DFT results

1. hexagonal close-packed Si: SCC-DFTB (tight binding) (remark: doubtful: it includes the strain energy of another functional's geometry) energy relative to the Pm-3m structure 629.9 meV/atom
2. AlInP₂ [P-4m2], fixed InGaP₂ cell: PBEsol mean distance to the nearest neighbour 2.415 Å, mean distance from the Al site to its 4 nearest neighbours 2.379 Å
3. Bi₂O₆PbTi [R3], (0001) biaxial strain, ε = +1%: PBE0 theoretical band gap 3.7 eV
4. InN₂P [P3m1]: PBEsol density 5.040 g/cm³, mean distance to the nearest neighbour 1.801 Å, lattice constant a 2.967 Å, lattice constant c 7.513 Å, mean distance from the P site to its first shell of neighbours 1.546 Å
5. Ge₂SnTa [P3m1]: PBE+SOC density of states within about 0.2 eV of the Fermi level 0.637 states/eV per atom, mean Fermi velocity 3.063 10⁵ m/s
6. Pd [Fm-3m]: PBE volume 15 Å³/atom [measured: volume 14.71 Å³/atom (diffraction)]
7. AgIn [P-3m1], +1% biaxial strain in the (0001) plane: AM05 (remark: doubtful: the k-mesh, or the interpolation on it, may be too coarse) density of states within about 0.2 eV of the Fermi level 0.410 states/eV per atom, mean Fermi velocity 8.656 10⁵ m/s
8. Hf₄PtS₈SeTe, free-standing 2D crystal: PBE (remark: doubtful: the k-points may have missed a band edge, or a crossing of bands) electron affinity 4.9 eV